Relaxed structures from a DFT study of interstitial Ti in ZrSiO4 (I41/amd)

They can include metastable forms and reference structures, such as a clean host or a free molecule. Learned potentials proposed many of the starting structures, and made any amorphous part.

A periodic cell (O64Si16TiZr16, charge -2, net moment 2 μB), relaxed in HSE06 with forces of up to 0.12 eV/Å left:
97
Lattice="6.6226 -6.6226 5.988 6.6226 6.6226 5.988 -6.6226 -6.6226 5.988" pbc="T T T"
O -1.232 -1.72 2.662
O 1.188 -1.597 2.668
Si -0.022 -1.625 3.74
Zr 3.334 1.697 3.68
O 3.388 -0.442 4.036
O 3.108 -3.059 4.135
O 0.057 -2.83 4.824
O -0.078 -0.393 4.783
Zr 0.019 -5.013 5.205
O 4.614 -5.091 5.632
Si 3.463 -0.577 5.648
O 2.092 1.811 5.625
O 4.639 2.005 5.609
O 2.179 -5.263 5.694
O -4.536 -5.003 5.673
O -2.099 -4.966 5.658
Ti 1.928 -3.215 5.942
O 2.086 -1.219 6.307
O 4.511 -1.636 6.354
Si 3.411 1.456 6.636
Si 3.446 -5.193 6.727
Si -3.304 -5.021 6.724
Zr 6.581 -1.669 6.745
Zr 6.634 4.954 6.739
Zr -0.033 -1.575 6.76
O 0.139 -3.771 7.139
O 6.638 -3.768 7.139
O 6.56 0.443 7.128
O -0.022 -6.226 7.178
O 6.622 -6.206 7.161
O 6.718 2.876 7.169
O 3.325 -3.865 7.668
O -3.295 -6.228 7.79
O -3.328 -3.786 7.793
O 3.343 2.768 7.763
O 3.43 -6.322 7.858
O 3.357 0.44 8.018
Zr 3.302 -8.45 8.209
Si 0.044 -4.991 8.212
Si 6.633 -4.98 8.217
Si 6.641 1.645 8.221
Zr -3.336 -8.389 8.339
Zr 3.266 -1.71 8.258
O 7.821 -1.66 8.632
O -1.227 -8.34 8.66
O 1.212 -8.282 8.668
O -1.248 -1.666 8.686
O 5.403 -1.724 8.654
O 1.184 -1.617 8.672
O 1.257 -5.016 9.286
O 7.855 -4.985 9.278
O -1.188 -4.915 9.256
O 5.409 -4.945 9.274
O 7.864 1.556 9.271
O 5.433 1.684 9.295
Si -0.019 -8.284 9.731
Zr 3.343 -5.049 9.733
Si 6.614 -1.695 9.719
Si -0.016 -1.645 9.738
Zr 3.345 1.602 9.735
Zr 9.972 1.646 9.667
O 3.278 -9.532 10.138
O 9.886 -2.869 10.085
O 9.943 -0.487 10.122
O 3.314 -7.102 10.175
O 3.272 -2.946 10.153
O 3.287 -0.496 10.237
O -0.004 -9.489 10.817
O -0.074 -7.05 10.787
O 0.064 -2.861 10.801
O 6.627 -2.912 10.783
O 6.614 -0.512 10.81
O -0.005 -0.439 10.817
Zr 0.039 -11.592 11.209
Si 3.28 -8.325 11.226
Zr 6.686 -4.95 11.224
Zr 0 -4.937 11.208
Si 9.929 -1.692 11.205
Si 3.3 -1.737 11.261
O 2.111 -5.031 11.632
O 4.55 -4.998 11.611
O 4.48 -8.352 12.308
O 2.052 -8.298 12.284
O 4.534 -1.754 12.307
O 2.089 -1.734 12.342
O 8.724 -1.698 12.296
O 11.16 -1.704 12.264
Si 3.34 -5.018 12.683
Zr 6.599 -1.663 12.707
O 6.64 -6.109 13.135
O 6.642 -3.709 13.149
O 3.347 -3.806 13.746
O 3.352 -6.235 13.751
Zr 3.293 -8.296 14.205
Si 6.658 -4.919 14.218
O 5.438 -4.948 15.278
O 7.851 -4.938 15.311

A periodic cell (O64Si16TiZr16), relaxed in HSE06 with forces of up to 0.10 eV/Å left:
97
Lattice="6.6226 -6.6226 5.988 6.6226 6.6226 5.988 -6.6226 -6.6226 5.988" pbc="T T T"
O 1.169 -1.594 2.646
O -1.282 -1.744 2.7
Si -0.046 -1.658 3.735
Zr 3.348 1.633 3.707
O 3.305 -2.894 4.201
O 3.337 -0.445 4.174
O 0.042 -2.871 4.806
O -0.044 -0.425 4.802
Zr 0.037 -4.98 5.2
Si 3.309 -1.662 5.25
O -2.052 -4.85 5.538
O 4.485 -4.946 5.631
O 2.069 1.622 5.598
O 4.509 1.646 5.641
O 2.08 -4.986 5.668
O -4.525 -5.08 5.893
O 4.521 -1.658 6.328
O 2.086 -1.649 6.317
Si 3.299 -4.974 6.739
Si -3.116 -4.893 6.718
Zr -0.009 -1.67 6.728
Zr 6.617 -1.654 6.726
Si 3.277 1.637 6.694
Zr 6.538 4.936 6.674
O -0.007 -6.184 7.14
O -0.009 -3.758 7.15
O 6.623 0.406 7.148
O 6.663 2.823 7.12
O 6.188 -6.157 7.247
O 6.517 -3.731 7.153
Ti -4.981 -6.51 7.451
O -2.914 -6.152 7.732
O 3.303 -6.18 7.825
O 3.308 -3.756 7.813
O -3.213 -3.726 7.818
O 3.289 0.43 7.785
O 3.261 2.846 7.782
Zr 3.298 -8.285 8.21
Si 0 -4.976 8.223
Zr 3.303 -1.667 8.231
Si 6.637 1.633 8.204
Zr -3.248 -8.309 8.28
Si 6.42 -4.899 8.252
O -1.229 -1.666 8.626
O 1.208 -1.655 8.644
O 7.82 -1.679 8.641
O -1.15 -8.308 8.658
O 1.248 -8.28 8.661
O 5.387 -1.682 8.673
O 7.844 -5.1 9.05
O 5.404 1.646 9.249
O -1.19 -4.954 9.331
O 1.217 -4.987 9.296
O 7.832 1.624 9.309
O 5.36 -4.845 9.435
Si 0.041 -8.306 9.744
Si -0.019 -1.673 9.707
Si 6.617 -1.681 9.734
Zr 3.337 1.651 9.657
Zr 9.934 1.652 9.729
Zr 3.262 -4.979 9.76
O 9.878 -2.892 10.134
O 9.904 -0.454 10.14
O 3.246 -9.533 10.155
O 3.312 -7.076 10.153
O 3.26 -2.873 10.153
O 3.342 -0.426 10.159
O 0.041 -9.519 10.821
O 0.012 -7.08 10.808
O -0.018 -2.907 10.754
O 6.674 -2.911 10.796
O -0.058 -0.458 10.778
O 6.605 -0.455 10.797
Si 3.301 -8.301 11.216
Zr -0.009 -4.977 11.224
Si 3.343 -1.66 11.223
Si 9.873 -1.675 11.209
Zr -0.04 -11.633 11.274
Zr 6.581 -4.974 11.302
O 2.089 -4.998 11.641
O 4.516 -4.975 11.703
O 2.098 -8.3 12.31
O 4.531 -8.302 12.274
O 4.574 -1.738 12.264
O 8.665 -1.652 12.29
O 11.061 -1.682 12.296
O 2.125 -1.606 12.306
Si 3.282 -4.987 12.746
Zr 6.62 -1.664 12.742
O 6.631 -6.196 13.165
O 6.656 -3.779 13.172
O 3.294 -6.213 13.803
O 3.259 -3.794 13.829
Zr 3.3 -8.27 14.221
Si 6.641 -4.99 14.261
O 5.408 -4.983 15.307
O 7.853 -5.009 15.351

A periodic cell (O64Si16TiZr16, charge -2), relaxed in HSE06 with forces of up to 0.36 eV/Å left:
97
Lattice="6.6226 -6.6226 5.988 6.6226 6.6226 5.988 -6.6226 -6.6226 5.988" pbc="T T T"
O -1.257 -1.636 2.612
O 1.165 -1.647 2.649
Si -0.065 -1.64 3.703
Zr 3.341 1.7 3.689
O 3.194 -2.989 4.054
O 3.372 -0.436 4.08
O -0.217 -2.89 4.728
O 0.01 -0.438 4.784
Zr -0.039 -5.036 5.216
Ti 1.723 -3.15 5.423
O 2.094 1.807 5.624
O 4.625 1.926 5.6
O 2.162 -5.167 5.68
O -4.567 -4.998 5.68
O -2.147 -4.97 5.662
O 4.576 -4.999 5.663
Si 3.464 -0.629 5.694
O 4.576 -1.625 6.388
O 2.181 -1.434 6.41
Si -3.339 -5.01 6.734
Zr -0.019 -1.62 6.715
Si 3.382 1.424 6.65
Zr 6.628 4.956 6.723
Si 3.385 -5.069 6.756
Zr 6.616 -1.67 6.753
O 6.626 -6.197 7.145
O 0.235 -3.773 7.093
O 6.63 0.437 7.145
O -0.032 -6.225 7.188
O 6.625 -3.762 7.163
O 6.659 2.876 7.17
O 3.377 -6.272 7.826
O -3.312 -6.21 7.812
O -3.334 -3.771 7.792
O 3.337 -3.823 7.815
O 3.353 2.753 7.766
O 3.282 0.422 8.05
Zr 3.299 -8.423 8.187
Si 0.068 -4.968 8.197
Si 6.637 -4.988 8.223
Si 6.634 1.649 8.227
Zr -3.319 -8.363 8.33
Zr 3.325 -1.687 8.348
O 7.842 -1.681 8.64
O -1.217 -8.321 8.665
O 1.216 -8.294 8.667
O -1.227 -1.724 8.69
O 1.24 -1.685 8.7
O 5.42 -1.698 8.698
O -1.178 -4.879 9.232
O 1.254 -5.007 9.299
O 5.428 -4.994 9.297
O 7.865 -4.987 9.277
O 5.408 1.574 9.278
O 7.857 1.683 9.295
Si -0.011 -8.285 9.738
Zr 3.347 -5.044 9.729
Si 0.007 -1.67 9.734
Si 6.651 -1.712 9.742
Zr 3.323 1.626 9.742
Zr 9.977 1.633 9.671
O 3.303 -9.522 10.13
O 3.304 -7.105 10.143
O 9.895 -2.867 10.091
O 9.953 -0.476 10.131
O 3.329 -2.932 10.192
O 3.322 -0.502 10.243
O -0.003 -9.494 10.818
O -0.053 -7.049 10.788
O 0.068 -2.87 10.817
O 6.626 -2.933 10.795
O 6.674 -0.534 10.828
O -0.002 -0.445 10.798
Zr 0.009 -11.591 11.219
Si 3.288 -8.31 11.216
Zr 6.689 -4.973 11.228
Zr 0.005 -4.942 11.206
Si 9.933 -1.688 11.204
Si 3.321 -1.726 11.292
O 2.114 -5.015 11.631
O 4.557 -5.041 11.626
O 2.06 -8.305 12.273
O 4.47 -8.275 12.317
O 2.096 -1.715 12.344
O 4.548 -1.721 12.336
O 8.73 -1.703 12.298
O 11.159 -1.707 12.258
Si 3.337 -5.018 12.687
Zr 6.618 -1.669 12.728
O 6.694 -6.129 13.133
O 6.622 -3.723 13.158
O 3.361 -3.798 13.735
O 3.309 -6.218 13.779
Zr 3.32 -8.294 14.206
Si 6.659 -4.942 14.217
O 5.43 -4.984 15.276
O 7.839 -4.928 15.325

A periodic cell (O64Si16TiZr16, charge -1, net moment 3 μB), relaxed in HSE06 with forces of up to 0.11 eV/Å left:
97
Lattice="6.6226 -6.6226 5.988 6.6226 6.6226 5.988 -6.6226 -6.6226 5.988" pbc="T T T"
O -1.235 -1.706 2.651
O 1.191 -1.587 2.661
Si -0.025 -1.615 3.723
Zr 3.333 1.699 3.679
O 3.396 -0.436 4.05
O 3.124 -3.046 4.111
O 0.055 -2.842 4.787
O -0.079 -0.404 4.792
Zr -0.035 -5.059 5.187
O 4.594 -5.07 5.646
O 2.085 1.806 5.625
O 4.628 1.99 5.604
O 2.156 -5.239 5.702
O -4.533 -5.003 5.665
O -2.105 -4.968 5.657
Si 3.462 -0.589 5.661
Ti 1.884 -3.215 5.839
O 2.1 -1.281 6.32
O 4.521 -1.623 6.388
Si 3.398 1.454 6.635
Si 3.426 -5.154 6.739
Si -3.313 -5.021 6.73
Zr 6.594 -1.669 6.736
Zr 6.638 4.954 6.732
Zr -0.059 -1.57 6.773
O 0.147 -3.786 7.115
O 6.631 -3.763 7.142
O 6.557 0.439 7.132
O -0.026 -6.227 7.162
O 6.619 -6.199 7.152
O 6.709 2.875 7.173
O 3.23 -3.786 7.625
O -3.297 -6.226 7.795
O -3.327 -3.783 7.791
O 3.344 2.76 7.77
O 3.421 -6.281 7.869
O 3.318 0.431 8.036
Zr 3.308 -8.439 8.197
Si 0.046 -4.996 8.206
Si 6.625 -4.977 8.216
Si 6.635 1.642 8.22
Zr -3.327 -8.385 8.348
Zr 3.324 -1.658 8.329
O 7.827 -1.662 8.63
O -1.217 -8.339 8.66
O 1.22 -8.284 8.668
O -1.216 -1.669 8.673
O 1.223 -1.661 8.664
O 5.406 -1.711 8.683
O -1.187 -4.919 9.248
O 1.254 -5.019 9.285
O 7.845 -4.987 9.281
O 5.394 -4.933 9.266
O 7.848 1.551 9.285
O 5.423 1.663 9.301
Si -0.011 -8.287 9.734
Zr 3.331 -5.055 9.745
Si 0.013 -1.657 9.735
Si 6.636 -1.7 9.728
Zr 3.32 1.625 9.733
Zr 9.973 1.639 9.659
O 3.286 -9.528 10.134
O 3.303 -2.933 10.148
O 9.898 -2.864 10.083
O 9.944 -0.482 10.122
O 3.318 -7.102 10.17
O 3.327 -0.507 10.235
O 0.001 -9.493 10.819
O -0.065 -7.056 10.793
O 0.071 -2.868 10.8
O 6.64 -2.907 10.794
O 6.617 -0.509 10.811
O 0.02 -0.443 10.805
Zr 0.026 -11.594 11.214
Si 3.285 -8.322 11.224
Zr 6.683 -4.953 11.221
Zr -0.008 -4.939 11.205
Si 9.937 -1.689 11.204
Si 3.318 -1.742 11.279
O 2.11 -5.028 11.629
O 4.548 -5.003 11.612
O 4.489 -8.354 12.304
O 2.063 -8.298 12.287
O 4.547 -1.756 12.321
O 2.1 -1.735 12.34
O 8.732 -1.693 12.297
O 11.164 -1.696 12.267
Si 3.337 -5.022 12.683
Zr 6.613 -1.677 12.728
O 6.645 -6.126 13.144
O 6.636 -3.724 13.151
O 3.343 -3.811 13.746
O 3.35 -6.238 13.752
Zr 3.299 -8.299 14.212
Si 6.652 -4.93 14.223
O 5.433 -4.958 15.284
O 7.845 -4.94 15.316

A periodic cell (O64Si16TiZr16, charge -1, net moment 1 μB), relaxed in HSE06 with forces of up to 0.21 eV/Å left:
97
Lattice="6.6226 -6.6226 5.988 6.6226 6.6226 5.988 -6.6226 -6.6226 5.988" pbc="T T T"
O -1.238 -1.706 2.656
O 1.188 -1.6 2.66
Si -0.026 -1.622 3.725
Zr 3.329 1.697 3.679
O 3.063 -3.054 4.137
O 3.382 -0.444 4.056
O 0.029 -2.849 4.8
O -0.054 -0.409 4.794
Zr -0.002 -5.041 5.186
O 4.59 -5.062 5.647
O 2.083 1.814 5.627
O 4.624 1.977 5.597
O 2.159 -5.278 5.672
O -4.532 -5.005 5.667
O -2.099 -4.973 5.658
Si 3.459 -0.587 5.67
Ti 1.896 -3.218 5.808
O 4.529 -1.617 6.384
O 2.115 -1.29 6.37
Si 3.393 1.455 6.638
Si 3.406 -5.153 6.727
Si -3.307 -5.023 6.727
Zr 6.602 -1.669 6.737
Zr 6.636 4.954 6.733
Zr -0.028 -1.585 6.75
O 0.173 -3.778 7.098
O 6.631 -3.763 7.142
O 6.561 0.436 7.127
O -0.022 -6.221 7.168
O 6.618 -6.201 7.153
O 6.698 2.875 7.17
O 3.184 -3.761 7.578
O -3.299 -6.227 7.798
O -3.323 -3.785 7.789
O 3.346 2.764 7.767
O 3.415 -6.266 7.871
O 3.317 0.437 8.042
Zr 3.306 -8.435 8.198
Si 0.054 -4.986 8.203
Si 6.623 -4.978 8.217
Si 6.629 1.64 8.214
Zr -3.337 -8.378 8.342
Zr 3.325 -1.652 8.331
O 7.834 -1.665 8.631
O -1.229 -8.342 8.669
O 1.215 -8.284 8.664
O -1.211 -1.677 8.668
O 1.227 -1.684 8.671
O 5.411 -1.712 8.683
O -1.185 -4.901 9.24
O 1.258 -5.004 9.287
O 7.843 -4.986 9.28
O 5.387 -4.93 9.263
O 7.845 1.554 9.275
O 5.421 1.654 9.294
Si -0.014 -8.287 9.732
Si 0.013 -1.662 9.735
Si 6.642 -1.701 9.73
Zr 3.327 1.629 9.741
Zr 9.964 1.621 9.668
Zr 3.331 -5.056 9.754
O 3.291 -9.524 10.135
O 3.311 -2.936 10.146
O 9.902 -2.869 10.083
O 9.957 -0.49 10.117
O 3.315 -7.099 10.168
O 3.328 -0.509 10.235
O 0.002 -9.491 10.82
O -0.057 -7.053 10.787
O 0.062 -2.868 10.808
O 6.638 -2.911 10.795
O 6.626 -0.514 10.815
O 0.02 -0.443 10.802
Zr 0.027 -11.594 11.217
Si 3.29 -8.318 11.225
Zr -0.008 -4.939 11.206
Zr 6.683 -4.949 11.224
Si 9.938 -1.694 11.204
Si 3.32 -1.744 11.277
O 2.11 -5.022 11.635
O 4.548 -5.004 11.621
O 2.067 -8.3 12.284
O 4.494 -8.334 12.304
O 4.544 -1.755 12.324
O 2.101 -1.735 12.339
O 8.733 -1.694 12.297
O 11.163 -1.694 12.269
Si 3.336 -5.015 12.693
Zr 6.61 -1.671 12.725
O 6.648 -6.124 13.144
O 6.631 -3.72 13.153
O 3.344 -6.232 13.762
O 3.344 -3.806 13.762
Zr 3.309 -8.303 14.204
Si 6.65 -4.928 14.224
O 5.428 -4.956 15.286
O 7.842 -4.935 15.319

A periodic cell (O64Si16TiZr16, charge +1, net moment 3 μB), relaxed in HSE06:
97
Lattice="6.6226 -6.6226 5.988 6.6226 6.6226 5.988 -6.6226 -6.6226 5.988" pbc="T T T"
Ti 1.648 0.059 1.492
O -1.26 -1.741 2.678
O 1.179 -1.638 2.661
Si -0.042 -1.668 3.745
Zr 3.364 1.663 3.75
O 3.321 -0.449 4.144
O 3.321 -2.894 4.189
O 0.02 -2.879 4.817
O -0.043 -0.431 4.798
Zr 0.02 -4.976 5.216
Si 3.303 -1.652 5.241
O 4.493 -4.967 5.63
O -2.074 -4.855 5.559
O 2.084 1.632 5.605
O 2.082 -4.987 5.663
O 4.516 1.651 5.652
O -4.555 -5.073 5.871
O 2.083 -1.651 6.309
O 4.52 -1.644 6.314
Si 3.298 -4.975 6.737
Si -3.165 -4.866 6.718
Zr -0.01 -1.667 6.735
Zr 6.616 -1.645 6.728
Si 3.282 1.642 6.71
Zr 6.504 4.851 6.684
O -0.023 -6.184 7.142
O 6.518 -3.716 7.129
O 6.624 0.409 7.146
O 6.643 2.812 7.127
O 6.308 -6.143 7.217
O -0.013 -3.756 7.157
O -3.013 -6.143 7.745
O 3.319 -6.184 7.819
O 3.309 -3.756 7.805
O -3.222 -3.716 7.833
O 3.286 0.433 7.796
O 3.27 2.853 7.792
Zr 3.292 -8.285 8.23
Si -0.002 -4.975 8.224
Si 6.461 -4.866 8.243
Zr 3.304 -1.667 8.226
Si 6.626 1.618 8.219
Zr -3.208 -8.395 8.277
O 7.826 -1.673 8.643
O -1.224 -1.645 8.648
O -1.161 -8.308 8.654
O 1.24 -8.27 8.652
O 1.212 -1.651 8.653
O 5.392 -1.674 8.662
O 7.851 -5.073 9.091
O -1.198 -4.967 9.331
O 1.214 -4.986 9.298
O 5.397 1.64 9.265
O 7.829 1.627 9.31
O 5.371 -4.854 9.403
Si 0.04 -8.292 9.734
Zr 3.275 -4.977 9.746
Si -0.008 -1.652 9.721
Si 6.616 -1.674 9.729
Zr 3.325 1.645 9.677
Zr 9.916 1.629 9.733
O 3.316 -7.077 10.149
O 3.277 -2.879 10.144
O 9.891 -2.889 10.15
O 9.909 -0.453 10.147
O 3.25 -9.526 10.156
O 3.339 -0.43 10.163
O 0.027 -9.512 10.8
O 0.009 -7.075 10.803
O -0.026 -2.895 10.773
O 6.668 -2.904 10.794
O 6.602 -0.455 10.801
O -0.025 -0.449 10.818
Zr -0.068 -11.582 11.212
Si 3.302 -8.297 11.221
Zr 0.003 -4.994 11.216
Si 3.337 -1.668 11.217
Si 9.878 -1.669 11.216
Zr 6.592 -4.979 11.276
O 2.09 -4.995 11.64
O 4.521 -4.983 11.684
O 2.092 -8.296 12.306
O 4.527 -8.297 12.287
O 4.556 -1.741 12.284
O 11.078 -1.685 12.297
O 2.117 -1.638 12.301
O 8.678 -1.647 12.298
Si 3.292 -5.004 12.731
Zr 6.626 -1.662 12.721
O 6.633 -6.19 13.154
O 6.649 -3.769 13.157
O 3.294 -6.214 13.804
O 3.275 -3.81 13.823
Zr 3.303 -8.268 14.219
Si 6.636 -4.981 14.239
O 5.403 -4.971 15.298
O 7.834 -4.99 15.344

A periodic cell (O64Si16TiZr16, charge +4), relaxed in DD-RSH-CAM with forces of up to 0.13 eV/Å left:
97
Lattice="6.6226 -6.6226 5.988 6.6226 6.6226 5.988 -6.6226 -6.6226 5.988" pbc="T T T"
O -1.175 -1.805 2.638
O 1.26 -1.824 2.616
Si 0.107 -1.829 3.703
Zr 3.407 1.643 3.751
O 3.318 -2.908 4.178
O 3.312 -0.487 4.155
O -0.155 -0.343 4.356
O 0.061 -2.87 4.886
Si 3.31 -1.686 5.234
Zr 0.029 -5.018 5.254
O -2.254 -4.969 5.565
O 4.515 -4.954 5.601
O 2.103 1.603 5.588
O 4.538 1.615 5.641
O 2.104 -5.055 5.716
O 4.521 -1.694 6.309
O 2.084 -1.645 6.299
O -4.805 -5.096 6.36
Si 3.351 -4.953 6.731
Zr 6.639 -1.662 6.693
Si 3.301 1.576 6.659
Zr 6.691 4.817 6.662
Si -3.214 -5 6.832
Zr 0.02 -1.73 6.841
O 6.537 -3.769 7.041
O -0.035 -6.193 7.128
O 6.648 0.408 7.145
O 6.637 2.805 7.125
O -0.002 -3.801 7.172
O 6.486 -6.282 7.456
Si 7.408 -4.924 7.691
O 3.292 2.788 7.737
O 3.625 -6.209 7.797
O 3.266 -3.778 7.828
O -3.16 -3.749 7.828
O 3.335 0.411 7.766
O -3.109 -6.203 7.883
Zr 3.177 -8.478 8.128
Si 0.012 -5.012 8.233
Zr 3.34 -1.657 8.19
Si 6.66 1.608 8.216
Zr -3.253 -8.31 8.259
O -1.179 -8.318 8.614
O 1.226 -8.226 8.622
O 5.413 -1.654 8.636
O 7.841 -1.709 8.595
O 1.226 -1.653 8.664
O -1.176 -1.647 8.668
Ti 5.231 -6.465 8.866
O 7.963 -4.879 9.166
O 1.24 -5.053 9.288
O -1.148 -4.981 9.347
O 7.832 1.64 9.33
O 5.442 1.662 9.278
O 5.285 -4.848 9.449
Zr 3.413 1.624 9.591
Si 0.009 -8.271 9.692
Si 6.639 -1.667 9.683
Zr 9.901 1.633 9.704
Si 0.026 -1.641 9.751
Zr 3.165 -4.726 9.887
O 3.599 -7.078 10.044
O 3.275 -9.514 10.096
O 9.963 -2.879 10.136
O 9.957 -0.458 10.136
O 3.285 -0.364 10.148
O 3.281 -2.761 10.164
O 0.037 -9.504 10.724
O 0 -7.092 10.791
O 0.065 -2.884 10.795
O 6.646 -2.859 10.789
O 6.638 -0.455 10.769
O 0.006 -0.444 10.852
Zr -0.141 -11.533 11.031
Si 3.401 -8.296 11.179
Zr -0.014 -5.027 11.229
Zr 6.642 -4.872 11.217
Si 9.968 -1.672 11.199
Si 3.319 -1.547 11.238
O 2.101 -4.95 11.68
O 4.52 -4.916 11.704
O 2.163 -8.253 12.219
O 4.598 -8.292 12.265
O 8.74 -1.671 12.277
O 11.157 -1.711 12.303
O 2.123 -1.575 12.314
O 4.54 -1.636 12.278
Zr 6.601 -1.655 12.679
Si 3.323 -4.969 12.768
O 6.67 -6.197 13.048
O 6.708 -3.771 13.113
O 3.301 -6.191 13.811
O 3.299 -3.766 13.83
Zr 3.334 -8.279 14.211
Si 6.681 -5.009 14.155
O 5.435 -4.992 15.206
O 7.856 -5.001 15.303

A periodic cell (O64Si16TiZr16, charge +3, net moment 1 μB), relaxed in DD-RSH-CAM with forces of up to 0.17 eV/Å left:
97
Lattice="6.6226 -6.6226 5.988 6.6226 6.6226 5.988 -6.6226 -6.6226 5.988" pbc="T T T"
Ti 1.648 0.148 1.489
O -1.218 -1.733 2.65
O 1.211 -1.487 2.636
Si -0.019 -1.63 3.737
Zr 3.419 1.686 3.784
O 3.336 -0.467 4.128
O 3.332 -2.886 4.173
O 0.056 -2.856 4.779
O -0.038 -0.417 4.804
Zr 0.029 -4.969 5.212
Si 3.311 -1.651 5.242
O 4.472 -4.983 5.637
O -2.092 -4.887 5.555
O 2.091 1.637 5.579
O 2.082 -4.986 5.664
O 4.516 1.662 5.65
O -4.577 -5.169 6.027
O 2.096 -1.653 6.305
O 4.517 -1.645 6.313
Si 3.282 -4.977 6.747
Si -3.121 -4.882 6.746
Zr -0.002 -1.67 6.737
Zr 6.61 -1.647 6.744
Si 3.275 1.647 6.696
Zr 6.41 4.799 6.654
O -0.031 -6.183 7.142
O -0.012 -3.768 7.141
O 6.464 -3.744 7.114
O 6.627 0.429 7.135
O 6.652 2.831 7.14
O 6.35 -6.182 7.176
O -3.055 -6.183 7.785
O 3.326 -6.184 7.821
O 3.307 -3.769 7.821
O -3.167 -3.745 7.848
O 3.283 0.446 7.781
O 3.275 2.852 7.779
Zr 3.278 -8.276 8.247
Si 0.014 -4.976 8.215
Si 6.418 -4.882 8.216
Zr 3.299 -1.671 8.223
Si 6.634 1.618 8.217
Zr -3.117 -8.445 8.309
O 1.233 -8.27 8.649
O 7.813 -1.691 8.638
O -1.221 -1.645 8.648
O -1.148 -8.328 8.667
O 1.2 -1.653 8.657
O 5.392 -1.678 8.664
O 7.875 -5.171 8.93
O -1.177 -4.983 9.324
O 1.214 -4.986 9.299
O 5.415 1.645 9.261
O 7.828 1.631 9.303
O 5.39 -4.887 9.407
Zr 3.358 1.647 9.617
Si 0.061 -8.295 9.744
Zr 3.269 -4.969 9.748
Si -0.015 -1.651 9.719
Si 6.612 -1.681 9.726
Zr 9.9 1.605 9.749
O 3.316 -7.092 10.148
O 9.881 -2.884 10.147
O 9.901 -0.463 10.146
O 3.258 -9.527 10.155
O 3.24 -2.856 10.183
O 3.335 -0.417 10.158
O 0.037 -9.506 10.803
O 0.017 -7.086 10.804
O -0.037 -2.885 10.788
O 6.661 -2.905 10.795
O -0.039 -0.467 10.834
O 6.602 -0.47 10.802
Zr -0.125 -11.559 11.179
Si 3.307 -8.304 11.225
Zr 0.016 -5.016 11.203
Si 9.857 -1.673 11.206
Si 3.316 -1.63 11.225
Zr 6.559 -4.975 11.331
O 2.09 -4.992 11.646
O 4.502 -4.978 11.689
O 2.106 -8.313 12.312
O 4.526 -8.3 12.287
O 4.514 -1.733 12.313
O 11.066 -1.706 12.282
O 8.685 -1.647 12.301
O 2.085 -1.486 12.324
Si 3.284 -5.004 12.733
Zr 6.641 -1.653 12.701
O 6.635 -6.175 13.17
O 6.643 -3.771 13.171
O 3.29 -6.193 13.815
O 3.266 -3.792 13.81
Zr 3.308 -8.269 14.209
Si 6.643 -4.975 14.255
O 5.402 -4.96 15.3
O 7.826 -4.985 15.372

A periodic cell (O64Si16TiZr16, charge +2, net moment 2 μB), relaxed in DD-RSH-CAM with forces of up to 0.11 eV/Å left:
97
Lattice="6.6226 -6.6226 5.988 6.6226 6.6226 5.988 -6.6226 -6.6226 5.988" pbc="T T T"
O 1.18 -1.581 2.635
O -1.243 -1.732 2.662
Si -0.035 -1.65 3.737
Zr 3.392 1.675 3.756
O 3.317 -0.47 4.122
O 3.327 -2.883 4.172
O 0.03 -2.863 4.796
O -0.038 -0.428 4.798
Zr 0.019 -4.97 5.213
Si 3.302 -1.652 5.239
O 4.472 -4.968 5.629
O -2.093 -4.872 5.556
O 2.089 1.636 5.589
O 4.51 1.653 5.648
O 2.082 -4.984 5.663
O -4.577 -5.118 5.974
O 2.091 -1.655 6.306
O 4.512 -1.642 6.309
Si 3.288 -4.974 6.742
Si -3.145 -4.883 6.737
Zr -0.007 -1.668 6.737
Zr 6.612 -1.646 6.736
Si 3.277 1.643 6.7
Zr 6.454 4.827 6.674
O -0.023 -6.181 7.145
O -0.013 -3.765 7.149
O 6.483 -3.728 7.126
O 6.626 0.425 7.14
O 6.634 2.823 7.132
O 6.314 -6.148 7.179
Ti -4.976 -6.535 7.474
O -3.02 -6.15 7.78
O 3.319 -6.181 7.818
O 3.309 -3.765 7.813
O -3.186 -3.729 7.835
O 3.284 0.444 7.789
O 3.274 2.848 7.784
Zr 3.279 -8.281 8.242
Si 0.008 -4.974 8.221
Si 6.442 -4.883 8.225
Zr 3.302 -1.667 8.225
Si 6.626 1.62 8.217
Zr -3.159 -8.418 8.288
O 1.228 -8.271 8.65
O 7.816 -1.677 8.641
O -1.158 -8.325 8.662
O 1.205 -1.657 8.657
O 5.396 -1.672 8.664
O -1.216 -1.642 8.654
O 7.877 -5.121 8.98
O -1.178 -4.97 9.332
O 1.214 -4.984 9.299
O 5.406 1.643 9.261
O 7.823 1.634 9.304
O 5.392 -4.872 9.407
Zr 3.341 1.645 9.646
Si 0.046 -8.296 9.739
Zr 3.276 -4.971 9.749
Si -0.006 -1.652 9.724
Si 6.615 -1.677 9.727
Zr 9.907 1.614 9.74
O 3.312 -7.087 10.149
O 9.891 -2.884 10.147
O 3.253 -9.522 10.155
O 3.268 -2.864 10.165
O 9.908 -0.462 10.15
O 3.335 -0.428 10.165
O 0.027 -9.506 10.803
O 0.011 -7.084 10.8
O -0.033 -2.884 10.79
O 6.666 -2.9 10.795
O -0.019 -0.469 10.841
O 6.606 -0.465 10.802
Zr -0.098 -11.569 11.204
Si 3.304 -8.3 11.223
Zr 0.011 -5.009 11.208
Si 3.333 -1.651 11.225
Si 9.873 -1.674 11.211
Zr 6.574 -4.977 11.308
O 2.095 -4.988 11.646
O 4.511 -4.98 11.689
O 2.103 -8.3 12.31
O 4.523 -8.294 12.286
O 4.54 -1.733 12.3
O 11.076 -1.703 12.289
O 2.117 -1.585 12.326
O 8.69 -1.648 12.3
Si 3.291 -5.002 12.734
Zr 6.639 -1.657 12.709
O 6.634 -6.179 13.162
O 6.643 -3.774 13.167
O 3.291 -6.198 13.811
O 3.283 -3.799 13.818
Zr 3.308 -8.269 14.213
Si 6.64 -4.98 14.25
O 5.407 -4.969 15.302
O 7.828 -4.986 15.36
